Simulation summary

DFT-r2SCAN run on Ti4FeSi3 [I4/mcm, #140] finished: largest atom-resolved magnetic moment = 2.49 Bohr magnetons, saturation magnetisation μ_0M_s = 0.00 T, magnitude of the spin polarisation P at the Fermi energy = 0.0 %, ferromagnetic stabilization energy relative to the lowest competing magnetic order = -27.6 meV per magnetic atom
DFT-r2SCAN run on Hf2MnIr [R-3m, #166] finished: calculated E_gap = 0.00 eV
r2SCAN+rVV10 run on ZnMnNCl [P3m1] finished: crystallographic density D_x = 4.34 g/cm^3, formation energy ΔE_cp relative to the most competing phases = 186 meV per atom, crystal binding energy relative to isolated atoms = 3.49 eV/atom, D(E_F) = 0.08 per eV per atom
r2SCAN+U run on FeSiO3 [C2/c, #15] finished: maximum spin polarization of the current over all directions = 0.0 %, maximum altermagnetic splitting ΔE_max = 0.00 eV, average altermagnetic (AM) splitting of opposite-spin bands = 0.000 eV
DFT-r2SCAN run on ZrNbAl [Pnma, #62] finished: formation energy = -0.30 eV/atom
HSEsol run on AcCuMgS3 [Cmcm, #63] finished: formation energy = -1.67 eV/atom
DFT-PBE run on Cs3LiSn4 [Pmmn] finished: formation energy = -0.33 eV/atom
DFT-r2SCAN run on Lu3PbC [Pm-3m, #221] finished: magnetic moment = 0.00 μB/atom
r2SCAN+rVV10 run on PbZnOF2 [Cmcm, #63] finished: cell volume per atom = 13.7 A^3/atom
DFT-r2SCAN run on Cs3NbO2(O2)2 [P1] finished: formation energy = -1.86 eV/atom
HSEsol run on Cs2AgIBr2 [Pnma] finished: formation energy = -1.42 eV/atom
r2SCAN+rVV10 run on Cs3Ge5H [P63/mmc, #194] finished: crystallographic density D_x = 3.83 g/cm^3, crystal binding energy relative to isolated atoms = 2.89 eV/atom
DFT-r2SCAN run on BeWO4 [I41/a, #88], non-spin-polarized finished: cell volume per atom = 8.4 A^3/atom
r2SCAN+D3 run on zinc-blende CuI finished: cell volume per atom = 26.7 A^3/atom [experimental value: volume = 29.08 Å³/atom (diffraction)]
r2SCAN+U run on Cs2VO3 [Cmcm, #63] finished: crystallographic density D_x = 5.21 g/cm^3
DFT-PBE run on MgFeCrO4 [Imma, #74] finished: cell volume per atom = 10.5 A^3/atom
DFT-PBEsol run on Na4SrSI4 [Pmmn, #59], compare: mixture finished: PBEsol equilibrium volume = 31.27 A^3/atom, PBEsol formation enthalpy ΔH_f at 0 K = -1.413 eV/atom
r2SCAN+rVV10 run on Al3SbSe4 [C2/m] finished: formation energy ΔE_cp relative to the most competing phases = 35 meV per atom
DFT-r2SCAN run on KAuO2 [P4/mbm, #127] finished: calculated E_gap = 1.94 eV
r2SCAN+rVV10 run on Cs2RhOCl5 [Cmcm, #63] finished: magnetic moment = 0.00 μB/atom
DFT-HSE06 run on Fe3MoO6 [R3, #146] finished: calculated E_g (direct) = 1.09 eV
PBEsol+DMFT at 600 K with a fixed double counting run on FeGe2 [Fm-3m], double counting: fixed, kelvin: 600 finished: magnetic-ion contribution to the states at the poorer edge of the DMFT gap (0 if there is no gap or a wide band sets it) = 0.0 %
r2SCAN+U run on Ag(VO)2(PO4)2 [P21/c, #14] finished: calculated E_g (direct) = 0.52 eV
DFT-PBE run on inverse Heusler Mn2CoSb finished: calculated E_gap = 0.00 eV